First-principles data

Calculations on AlAuTe in C2/m with r2SCAN+rVV10 yield a field gradient Vzz (Au) of 42.3 ×10²¹ V/m², a field gradient's asymmetry (Au) of 0.10, a quadrupole coupling size (Au) of 559 MHz and a highest NQR line (Au) of 280 MHz. Calculations on interstitial B in CsTaB2O6 in Pmn21 (in the growth that favours it most) with r2SCAN with HSE06 band edges (remark: further charges may be stable) yield a formation energy with Fermi level in mid gap of -1.03 eV. With HSE06, we obtain for a Sn substitutional on In in In3Sc2YSe6 in C2/m (site 2d at 0 0.5 0.5) (remark: further charges may be stable) a transition level above valence band (+1/-1) of 0.28 eV, a transition level below conduction band (+1/-1) of 0.45 eV, a transition level above valence band (-1/-2) of 0.32 eV, a transition level below conduction band (-1/-2) of 0.41 eV, a transition level above valence band (-2/-3) of 0.38 eV and a transition level below conduction band (-2/-3) of 0.35 eV. Calculations on half-Heusler SnNiZr (on the r2SCAN structure) with G₀W₀@r2SCAN yield a computed band gap of 0.7 eV. Experimentally, it has a band gap of 0.46 eV (activation of high-temperature resistivity). With r2SCAN with HSE06 band edges, we obtain for a Nb substitutional on Ti in TiGeO4 in P2_1/c (remark: further charges may be stable) a classical barrier to nonradiative capture (hole capture at charge 0) of 1.86 eV. Calculations on the 197Au Mössbauer spectrum of Ba5Rh2Au in I4/mcm with r²SCAN yield a quadrupole splitting (Au) of -1.62 mm/s, a field gradient Vzz (Au) of -15.3 ×10²¹ V/m² and a field gradient's asymmetry (Au) of 0.00. With HSE06 with spin–orbit coupling, we obtain for FeAs4 in C2/m a undoped Seebeck coefficient (best conducting, 300 K) of 232 μV/K, a undoped Seebeck coefficient (best conducting, 600 K) of 61 μV/K, a undoped Seebeck coefficient (best conducting, 900 K) of 19 μV/K, a undoped Seebeck coefficient (second, 300 K) of -548 μV/K, a undoped Seebeck coefficient (second, 600 K) of -518 μV/K and a undoped Seebeck coefficient (second, 900 K) of -326 μV/K. Calculations on 193Ir Mössbauer spectroscopy of Al4IrCeSi2 in P4/mmm with r²SCAN yield a quadrupole splitting (Ir) of 1.59 mm/s, a field gradient Vzz (Ir) of 10.2 ×10²¹ V/m² and a field gradient's asymmetry (Ir) of 0.26. Calculations on 99Ru Mössbauer spectroscopy of RuMnCrGe in I-4m2 with r²SCAN yield an isomer shift against Ru metal (Ru) of -0.33 mm/s, a quadrupole coupling (Ru) of -0.21 mm/s, a field gradient Vzz (Ru) of -2.70 ×10²¹ V/m² and a field gradient's asymmetry (Ru) of 0.00. With r2SCAN with spin–orbit coupling, we obtain for CrLi6Br8 in I4/mmm an orbital moments (spins along a, Cr) of 0.004 μB. Calculations on Co9Ti2Sc in R-3m with r2SCAN with spin–orbit coupling yield an orbital moments (spins along [0.13 0.07 1], Sc) of -0.032 μB, an orbital moments (spins along [0.13 0.07 1], Ti) of -0.032 μB, an orbital moments (spins along b, Sc) of -0.020 μB and an orbital moments (spins along b, Ti) of -0.036 μB. Calculations on low albite (AlNaSi3O8) (at 300 K) with r²SCAN yield a median free path (heat carriers) of 1.9 nm and a median speed (heat carriers) of 2.2 km/s. Calculations on NiPd6Au2 in Fmmm with r²SCAN yield a field gradient Vzz (Ni) of 2.43 ×10²¹ V/m², a field gradient's asymmetry (Ni) of 0.37, a quadrupole coupling size (Ni) of 9.50 MHz, a highest NQR line (Ni) of 4.86 MHz, a field gradient Vzz (Au) of -4.36 ×10²¹ V/m² and a field gradient's asymmetry (Au) of 0.10. Calculations on a Zn-on-Sn antisite in chalcopyrite-type SnZnSb2 with HSE06 (remark: further charges may be stable) yield a transition level above valence band (0/-1) of 0.02 eV, a transition level below conduction band (0/-1) of 0.56 eV, a transition level above valence band (-1/-2) of 0.07 eV and a transition level below conduction band (-1/-2) of 0.51 eV. Calculations on an Al vacancy defect in BaAlBO3F2 in P-62c with r2SCAN with HSE06 band edges yield a transition level above valence band (+3/+2) of 0.35 eV and a transition level below conduction band (+3/+2) of 7.95 eV. Calculations on a H interstitial defect in ordered Ge0.25Si0.75O2 in P3_221 (in the growth that favours it most) with r2SCAN with HSE06 band edges yield a formation energy with Fermi level at valence band top (charge +1) of -2.27 eV and a formation energy with Fermi level at valence band top (charge 0) of 1.74 eV. With r²SCAN, we obtain for AuSbAs2 in R3m a field gradient Vzz (Au) of -3.56 ×10²¹ V/m², a field gradient's asymmetry (Au) of 0.00, a quadrupole coupling size (Au) of 47.1 MHz and a highest NQR line (Au) of 23.5 MHz. With r²SCAN, we obtain for BiFr3F7 in Cm a net magnetic moment of 0.0 μB/atom. With r²SCAN, we obtain for 193Ir Mössbauer spectroscopy of AlGa3IrCa in Pmma a quadrupole splitting (Ir) of 0.33 mm/s, a field gradient Vzz (Ir) of 1.93 ×10²¹ V/m² and a field gradient's asymmetry (Ir) of 0.78. Calculations on Rh14MnMo in P4/mmm with r²SCAN yield a quadrupole coupling size (Mn) of 6.20 MHz and a highest NQR line (Mn) of 1.86 MHz. Calculations on ThGdKTe6 in Amm2 with r2SCAN+rVV10 shifted to the HSE06 gap yield a direct absorption at 589 nm of 14 per μm. With r²SCAN, we obtain for BIBO (BiB3O6) (at 300 K) a cubic forces at classical thermal displacements percent of harmonic of 12, a four phonon percent of heat carrying phonons scattering of 7 and a tunnelling percent of conductivity of 4. Calculations on p-type carriers in Pd3NiS4 in P4_2/m with HSE06 with spin–orbit coupling yield a Seebeck coefficient at 600 K (doping 1e+18 per cm³) of 646 μV/K, a Seebeck coefficient at 600 K (doping 1e+19 per cm³) of 449 μV/K, a Seebeck coefficient at 600 K (doping 1e+20 per cm³) of 263 μV/K and a Seebeck coefficient at 600 K (doping 1e+21 per cm³) of 132 μV/K. With HSE06, we obtain for Bi2PmLi3S6 in C2/m (remark: 4f levels left out) a computed band gap with spin-orbit coupling of 2.04 eV and a computed least direct gap with spin-orbit coupling of 2.35 eV.